First-principles data

## Mg3Zr2 (space group R-3m)
optB86b-vdW results
remark: doubtful: it includes the strain energy of another functional's geometry
E_f: 0.04 eV/atom

## Ni₂Fe₃ (space group Pmna, no. 53), (001) facet, thickness t = 11.3 Å
DFT-r2SCAN results
DOS within ~0.2 eV of E_F: 0.686 states/eV per atom
spin polarisation in the vicinity of the Fermi level: -61.74 %
highest spin magnetic moment among all atomic sites: 3.000 Bohr magnetons

## Sn₃AgZr₅ (space group P6₃/mcm, no. 193), neutral Va_Zr (14-fold site), 36-atom supercell, referenced to the pure elements
DFT-HSE06 results
remark: doubtful: it includes the strain energy of another functional's geometry
formation enthalpy: 2.77 eV

## antiferrodistortive strontium titanium trioxide, Mo_Sr, 1/8 substitution
DFT-HSE06 results
computed HOMO-LUMO energy gap ΔE_HL: 0.000 eV
net spin magnetic moment per cell: 4 Bohr magnetons

## LiNbO3-type lithium metatantalate, Rh_Ta, 1/8 substitution
DFT-r2SCAN results
ΔE_sub: 9.63 eV

## PbPo (lead polonide) (space group Fm3̄m, no. 225), (001) facet, thickness t = 9.9 Å
DFT-HSE06 results
computed minimum direct band gap: 0.867 eV

## TaRhAl2 (space group P4/mmm)
DFT-HSE06 results
remark: doubtful
⟨v_F⟩: 6.348 10⁵ m/s

## V₂TiHfO₈ (space group Imm2, no. 44), neutral Va_O (site 2 of 4), supercell of 36 atoms
DFT-r2SCAN results
remark: doubtful: the average over energy may be far from the value at the Fermi level itself, and can even change the other way
DOS within ~0.4 eV of E_F: 0.188 states/eV per atom

## K₂SCl₄Br₂ (space group I4/m, no. 87), (101) facet, thickness t = 17.0 Å
HSEsol results
electron affinity χ: 4.04 eV

## VTi₃Zr₂C₆ (space group P4/mmm, no. 123)
DFT-HSE06 results
DOS within ~0.4 eV of E_F: 0.186 states/eV per atom

## Sc3Ni7P4 (space group C2/m), neutral Sc vacancy (16-fold site), 28-atom cell, from the pure elements
DFT-r2SCAN results
formation enthalpy: 4.00 eV

## Ru₂ScKO₆ (space group Imm2, no. 44), (100) facet, thickness t = 11.3 Å
BEEF-vdW results
remark: doubtful: it includes the strain energy of another functional's geometry
E_surf: 0.92 J/m2

## Y₃AsP₂O₁₂ (space group C222, no. 21)
DFT-r2SCAN results
remark: doubtful: the cell and its end members may not have kept one structure
energy of mixing ΔE_mix (reference states: YPO₄ and YAsO₄, both in space group P6222): 1.679 meV per atom

## Ni₂Co₇Ir (space group C2/m, no. 12), (100) facet, thickness t = 18.7 Å
DFT (LDA) results
DOS within ~0.2 eV of E_F: 1.367 states/eV per atom
spin polarisation in the vicinity of the Fermi level: -48.63 %
highest spin magnetic moment among all atomic sites: 1.787 Bohr magnetons

## AuPdTi₄ (space group P4/mmm, no. 123)
rMS-RPBEl results
DOS within ~0.4 eV of E_F: 0.716 states/eV per atom

## TiGeO₄ (space group Pmmm, no. 47), N_O (next to 3 Ge), N doping level: 12.5%
DFT-r2SCAN results
net spin magnetic moment per cell: 1 Bohr magnetons
highest spin magnetic moment among all atomic sites: 0.732 Bohr magnetons

## HfAs (space group Cmcm, no. 63), (001) facet, thickness t = 10.9 Å
DFT-PBEsol results
DOS within ~0.2 eV of E_F: 0.538 states/eV per atom

## MgZnGaAl2 (space group I4mm), Li substituting for Mg, 1 in 5
DFT-r2SCAN results
ΔE_sub: -0.40 eV

## Al₄Ni₂PtCo (space group I4/mmm, no. 139), neutral Va_Al, supercell of 32 atoms
DFT-r2SCAN results
average outward relaxation of the first-neighbor shell around the defect: 0.007 Å
maximum displacement of a host atom from its unrelaxed position: 0.100 Å

## Pd₆Ba₂BAs (space group R3̄m, no. 166), C_B, 1/4 substitution
DFT-r2SCAN results
DOS within ~0.4 eV of E_F: 0.477 states/eV per atom

## Ta₂TiGe₂ (space group P4/mbm, no. 127), (100) facet, thickness t = 13.4 Å
HSEsol results
DOS within ~0.2 eV of E_F: 0.396 states/eV per atom

## PdCs₂I₂Br₄ (space group I4/mmm, no. 139), S_Br, 1/16 substitution
DFT-PBEsol results
ΔE_sub: 1.95 eV

## Ga₂CuRu (space group P4/mmm, no. 123), (110) facet, thickness t = 6.6 Å
DFT-r2SCAN results
DOS within ~0.2 eV of E_F: 0.392 states/eV per atom

## Ru₅Ir₄ (space group I4/mmm, no. 139)
AM05 results
DOS within ~0.4 eV of E_F: 0.916 states/eV per atom

## Bi₃Sn₂Au₄ (space group C2/m, no. 12), (010) facet, thickness t = 8.4 Å
DFT-r2SCAN results
work function: 4.40 eV

## L10 RhV
DFT-PBEsol results
lattice parameter a: 2.699 Å
unit-cell edge length c: 3.620 Å
expt.: a = 2.749, c = 3.595 Å (diffraction)

## Ag₂Pd (space group I4/mmm, no. 139)
PBEsol+SOC results
DOS within ~0.2 eV of E_F: 0.376 states/eV per atom
⟨v_F⟩: 8.471 10⁵ m/s

## Ga₃As₂N (space group Cmc2₁, no. 36)
DFT (LDA) results
energy of mixing ΔE_mix (reference states: GaN and GaAs, both in space group P63mc): 105.4 meV per atom

## AlTi₂C MAX phase, Co_Ti, 1/16 substitution
vdW-DF-cx results
DOS within ~0.4 eV of E_F: 0.521 states/eV per atom

## InGa2PSb2 (space group Cm), (010) surface, 4.2 Å film
DFT-HSE06 results
E_vac − E_VBM: 5.40 eV

## MoN (space group P3m1), Re substituting for Mo, 1 in 18
OFR2 results
DOS within ~0.4 eV of E_F: 0.549 states/eV per atom

## CoTeI (space group Pmmn)
r2SCAN+rVV10 results
lattice parameter a: 3.771 Å
length of lattice vector b: 5.051 Å
unit-cell edge length c: 8.286 Å